DFT results

alpha-silicon nitride by r2SCAN+rVV10 → E_f -1.34 eV per atom; vs observed: formation enthalpy -828.9 kJ/mol (α)
monoclinic C12N2Br2F8 in P21/c by r2SCAN+D4 → E_f -0.49 eV per atom
Sr5Sb2O2 in Ima2 by r2SCAN0 → E_f -2.06 eV per atom
tetragonal LaCuNb2O7 in I-4m2 by r²SCAN → E_f -2.76 eV per atom
NaCaBN2 in I-4m2 by r²SCAN → E_f -1.02 eV per atom
Cu2InBS4 in I-4 by r²SCAN → E_f -0.52 eV per atom
rhombohedral In3GaO6 in R-3 by HSE06 → E_f -1.69 eV per atom
cubic Li2Ni3F8 in P4332 by r2SCAN+U → E_f -2.54 eV per atom
tetragonal Th3Si2 in P4/mbm by r²SCAN → E_f -0.68 eV per atom; vs observed: formation enthalpy -279.6 kJ/mol (298 K)
rhombohedral Zn5TeSe4 in R3m by r2SCAN+rVV10 → E_f -0.75 eV per atom
Al11O15N in P1 by r2SCAN+rVV10 → E_f -3.18 eV per atom
orthorhombic V2Cr2C3 in Cmcm by r²SCAN → E_f -0.26 eV per atom
monoclinic Cu2B2Se3S in C2 by HSE06 → E_f -0.29 eV per atom
monoclinic Ti3Nb2Mo in P21/m by r²SCAN → E_f -0.03 eV per atom
trigonal Li2CaO2 in P-3m1 by r2SCAN+rVV10 → E_f -2.49 eV per atom
orthorhombic Sr2CuO3 (distrontium cuprate) in Immm by r2SCAN+U → E_f -2.38 eV per atom
calcite-type indium borate by r2SCAN+rVV10 → E_f -2.34 eV per atom
orthorhombic Y3Ni2Si2 in Immm by r²SCAN → E_f -0.73 eV per atom
orthorhombic Zn2BiN in Pnma, no spin by r2SCAN+rVV10 → E_f 0.09 eV per atom
cubic double perovskite Ba2YBiO6 by r²SCAN → E_f -2.67 eV per atom
zinc-blende boron phosphide in F-43m by r²SCAN → E_f -0.48 eV per atom; vs observed: formation enthalpy -115.5 kJ/mol (298 K, fluorine combustion calorimetry)
trigonal Ba5Cr5O14 in P-3m1 by HSE06 → E_f -2.52 eV per atom
orthorhombic Ta3Nb2B6 in Cmmm by r²SCAN → E_f -0.85 eV per atom
orthorhombic CdGa2O4 (cadmium gallate) in Imma by r²SCAN → E_f -1.75 eV per atom; vs observed: CdGa2O4 (Fd-3m): formation enthalpy -324.1 kcal/mol (298 K)